formula & symmetry & system & functional & remark & formation energy per atom [eV/atom] & lab value \\
\hline
W2MoSnS8 & P-6m2, hexagonal & - & LDA & doubtful: it includes the strain energy of another functional's geometry & -0.75 & - \\
CuS & Pmmn, orthorhombic & - & r2SCAN+D3(BJ) & - & -0.03 & CuS (P63/mmc): formation enthalpy = -53.1 kJ/mol (298 K) \\
GaSBr & Pmmn & - & PBE & doubtful: it includes the strain energy of another functional's geometry & -0.72 & - \\
PbHgSe2 & P3m1 & - & r2SCAN+D3(BJ) & - & -0.25 & - \\
TiW5N6 & C2/m & - & MS2 & doubtful: it includes the strain energy of another functional's geometry & -0.21 & - \\
BiO2 & P4_2/mnm, tetragonal & started as rutile & PBEsol & - & -0.97 & - \\
Cs2PtAuF6 & Fm-3m, cubic & - & PBE & - & -1.71 & - \\
Cr2S3 & R-3, rhombohedral & - & PET-OMat-S (machine-learned potential) & - & -0.71 & Cr2S3 (phase not stated): formation enthalpy = -0.954 eV/atom (298 K) \\
AgCuCl2 & R3m, rhombohedral & - & PET-OMAD-S (machine-learned potential) & - & -0.39 & - \\
Nb3Ga & Pm-3m, cubic & - & PBE & - & -0.13 & - \\
Cs4HfSnI12 & R-3m & - & MACE-MPA-0 (machine-learned potential) & - & -1.27 & - \\
AgInPCl & P3m1, trigonal & - & PBE & - & -0.37 & - \\
TaReS3Te & P3m1, trigonal & - & vdW-DF2 & doubtful: it includes the strain energy of another functional's geometry & -0.39 & - \\
CuCo7 & P4/mmm, tetragonal & - & r2SCAN & doubtful: it includes the strain energy of another functional's geometry & 0.02 & - \\
BaBi2Pb & P4/mmm & - & WC & - & -0.50 & - \\
AuAlH4 & Cmmm, orthorhombic & - & PBE & doubtful: it includes the strain energy of another functional's geometry & 0.24 & - \\
alpha-CsPbI3 & - & - & r2SCAN & - & -1.31 & CsPbI3 (Pnma): formation enthalpy = -538.9 kJ/mol (solution calorimetry in DMSO) \\
TiNbCo6 & P4/mmm, tetragonal & - & PBE & doubtful: it includes the strain energy of another functional's geometry & -0.17 & - \\
Cr10BGe6 & P-31m, trigonal & - & PBE & - & -0.04 & - \\
Pb4Se3Te & P4mm, tetragonal & - & rev-vdW-DF2 & - & -0.51 & - \\
Ba3CaCl8 & Pm-3m, cubic & - & PBE & - & -2.55 & - \\
Pt3NiAl4 & R3, rhombohedral & - & PBE & doubtful: it includes the strain energy of another functional's geometry & -0.91 & - \\
Sn3SrNb2O9 & P-3m1 & - & PBEsol & - & -2.12 & - \\
ScB3N4 & Imm2, orthorhombic & - & LDA & doubtful: it includes the strain energy of another functional's geometry & -0.75 & - \\